{"formula": "Pb4SSeTe2", "sg": "C2", "xc": "HSE06", "remark": "doubtful: the cells may differ in a second way, such as a distortion that only some of them made, so their differences needn't come from the stated change", "energy relative to the Pmmm order [meV/atom]": -27.18}
{"formula": "triclinic ZnTl₃AsSe₄", "sg": "P1", "xc": "PET-MAD-S 1.6+D3(BJ) (machine-learned potential)", "remark": "without LO-TO splitting", "top optical phonon [cm⁻¹]": 224}
{"formula": "tetragonal MnNi₇", "sg": "I4/mmm", "xc": "PET-OMat-S (machine-learned potential)", "lowest optical phonon at the zone centre (negative if imaginary) [cm⁻¹]": 150.6}
{"formula": "rhombohedral SrCaS₂O₈", "sg": "R3̄", "xc": "HSE06", "remark": "doubtful: it includes the strain energy of another functional's geometry", "energy of formation [eV per atom]": -2.34}
{"formula": "rock-salt LaSb", "xc": "GGA-PBEsol", "density [g/cm³]": 6.443, "mean distance to the nearest neighbour [Å]": 3.227, "lattice constant a [Å]": 6.453, "shortest distance from La to another atom [Å]": 3.227, "expt.": "a = 6.49 Å (powder, X-ray diffraction)"}
{"formula": "monoclinic Pd₈Zn₂Sb", "sg": "C2/m", "xc": "BEEF-vdW", "density of states within about 0.4 eV of the Fermi level [states/eV per atom]": 0.449}
{"formula": "ScPt2Zn", "sg": "P4/mmm", "xc": "HSE06", "remark": "doubtful: it includes the strain energy of another functional's geometry", "energy of formation [eV per atom]": -1.12}
{"formula": "monoclinic Cd₂Zn₂Se₃Te", "sg": "C2", "xc": "r²SCAN", "calculated band gap [eV]": 1.27}
{"formula": "rhombohedral NaRb₂Ag₃BiSb", "sg": "R3m", "xc": "PET-OMat-S (machine-learned potential)", "energy of formation [eV per atom]": -0.22}
{"formula": "BaSnO3", "sg": "Pm-3m", "case": "at 12 GPa", "xc": "PET-OMat-S (machine-learned potential)", "volume [Å³ per atom]": 13.6, "expt.": "BaSnO3 (Pm-3m) at ambient pressure: volume = 13.87 Å³/atom (diffraction)"}
{"formula": "orthorhombic TaRh₂Co", "sg": "Ama2", "xc": "PET-OMat-S (machine-learned potential)", "energy of formation [eV per atom]": -0.44}
{"formula": "monoclinic Sn₃Si₂GeN₈", "sg": "Cm", "case": "at p = 2.5 GPa", "xc": "LDA", "hole mass (harmonic mean over directions) [m_e]": 0.709}
{"formula": "Al5N3As2", "sg": "Cm", "xc": "GGA-PBEsol", "calculated band gap [eV]": 0.00}
{"formula": "orthorhombic MgZn₃O₄", "sg": "Pmc2₁", "xc": "r2SCAN+D4", "calculated smallest direct gap [eV]": 1.792, "expt.": "MgZn3O4 (alloy, P63mc): band gap = 3.83 eV (film, optical absorption)"}
{"formula": "tetragonal CaPdAgSi₂", "sg": "I4̄m2", "xc": "rMS-RPBEl", "energy of formation [eV per atom]": -0.50}
{"formula": "orthorhombic Ca₄MgTe₄S", "sg": "Immm", "xc": "MS1", "remark": "doubtful: it includes the strain energy of another functional's geometry", "energy of formation [eV per atom]": -1.63}
{"formula": "L12 TiCo₃", "xc": "r²SCAN", "remark": "doubtful", "net moment [μB per atom]": 0.70}
{"formula": "orthorhombic Ta₂Mn₂FeAl", "sg": "Cmcm", "xc": "HSE06", "net moment [μB per atom]": 0.92}
{"formula": "monoclinic Pb₃Be₃S₂Se₄", "sg": "Cm", "case": "+0.75% strain applied along the [010] axis", "xc": "PET-OMAD-S (machine-learned potential)", "energy relative to the unstrained cell [meV/atom]": 0.227, "uniaxial stress, positive in tension [GPa]": 0.419}
{"formula": "orthorhombic PdAgCuSe₄", "sg": "Imma", "xc": "MACE-MPA-0 (machine-learned potential)", "remark": "doubtful: it relaxed to a cell whose proportions differ from the given one's by over 8%", "volume [Å³ per atom]": 21.9}
{"formula": "orthorhombic Sn₄PbSi₃", "sg": "Amm2", "xc": "LDA", "density of states within about 0.2 eV of the Fermi level [states/eV per atom]": 0.114}
{"formula": "monoclinic LiLa₂RuO₆", "sg": "C2/m", "case": "-3.6% isotropic strain within the (001) plane", "xc": "HSE06", "net moment [μB per atom]": 0.30}
{"formula": "C2H12F6N6Ti", "sg": "C2/m", "case": "+1.2% biaxial strain in the (001) plane", "xc": "GW (G0W0 from r2SCAN)", "calculated band gap [eV]": 7.20}
{"formula": "rhombohedral Nb₂VN₃", "sg": "R32", "case": "+2.4% strain applied along the [11̄00] axis", "xc": "GGA-PBEsol", "volume [Å³ per atom]": 10.1}
{"formula": "tetragonal Ag₂ZnSiS₄", "sg": "I4̄", "xc": "HSE06", "calculated smallest direct gap [eV]": 2.995, "expt.": "Ag2ZnSiS4 (Pc): optical gap = 3.28 eV"}
{"formula": "n-decane (C₁₀H₂₂)", "xc": "rVV10", "remark": "doubtful", "hole mass (harmonic mean over directions) [m_e]": 2.502}
{"formula": "rhombohedral Pt₂Se₃", "sg": "R3̄m", "case": "-1% isotropic strain within the (0001) plane", "xc": "BEEF-vdW", "density of states within about 0.2 eV of the Fermi level [states/eV per atom]": 0.253, "energy relative to the unstrained cell [meV/atom]": 2.144, "mean in-plane stress, positive in tension [GPa]": -1.533}
{"formula": "triclinic C₁₀H₈Br₂Cl₂N₂Pd", "sg": "P1̄", "xc": "r2SCAN+D3(BJ)", "lowest optical phonon at the zone centre (negative if imaginary) [cm⁻¹]": 40.76}
{"formula": "tetragonal BaNb₇O₉", "sg": "P4/mmm", "xc": "GGA-PBEsol", "volume [Å³ per atom]": 12.7, "expt.": "volume = 12.86 Å³/atom (diffraction)"}
{"formula": "tetragonal Ni₂CuAl", "sg": "P4/mmm", "xc": "mBEEF", "energy of formation [eV per atom]": -0.46, "expt.": "Ni2CuAl (alloy, Pm-3m): formation enthalpy = -155.6 kJ/mol, or -0.4032 eV/atom (high-temperature direct reaction calorimetry)"}
{"formula": "hexagonal Co₂Si", "sg": "P6₃/mmc", "xc": "AM05", "volume [Å³ per atom]": 10.3, "expt.": "Co2Si (Pnma): volume = 10.89 Å³/atom (diffraction)"}
{"formula": "orthorhombic Cd₂GeO₄", "sg": "Pbam", "xc": "r2SCAN+rVV10", "remark": "doubtful: it includes the strain energy of another functional's geometry", "energy of formation [eV per atom]": -1.59}